compound  space group  system  functional  remark  result  observed
cesium tetrachloropalladate(II)  P4/mmm, #123  -  AM05  -  volume 35.7 Å³ per atom  volume 36.76 Å³/atom (diffraction)
LaPt2Ge2  I4/mmm  -  HSE  -  volume 19.5 Å³ per atom  -
RaHfO3  Pm-3m, #221  -  r²SCAN+D3(BJ)-ATM  doubtful  hole mass (harmonic mean over directions) 1.374 m_e  -
MoNi3Al2  P4/mmm, #123  -  BEEF-vdW  -  density of states within about 0.2 eV of the Fermi level 0.698 states/eV per atom; shear modulus (Hill average) 79.48 GPa; Young's modulus (Hill average) 207.6 GPa; elastic constant C11 256.8 GPa; elastic constant C12 128.9 GPa; elastic constant C13 155.6 GPa  -
Ba2GaTaO6  Fm-3m, #225  -  r²SCAN  -  static permittivity 28.1  -
A15 vanadium-gallium  -  +3% isotropic strain within the (001) plane  HSE  without LO-TO splitting  top optical phonon 277 cm⁻¹  -
Fe2CoPtNi2  P4mm, #99  -  GGA-PBEsol  -  net moment 1.43 μB per atom  -
ordered HgS0.25Te0.25Se0.5  Cm, #8  -  GGA-PBEsol  -  shear modulus (Hill average) 13.32 GPa; Young's modulus (Hill average) 36.52 GPa; highest zone-centre vibration of the computed cell 241.8 cm⁻¹; energy of mixing from Hg4SSe3 and Hg4STe3 in the Cm structure 7.467 meV/atom; Poisson's ratio (Hill average) 0.371; longitudinal speed of sound in a polycrystal 2.857 km/s  -